## RhIr$_3$ [P$\bar{6}$m2]
LDA results
remark: doubtful
average Fermi velocity: 4.716 10⁵ m/s

## C54 titanium disilicide [Fddd], at 2 GPa
PBEsol results
calculated band gap E$_g$: 0.0 eV
lab value: TiSi2 (Fddd) at ambient pressure: band gap 0 eV (a metal, no gap)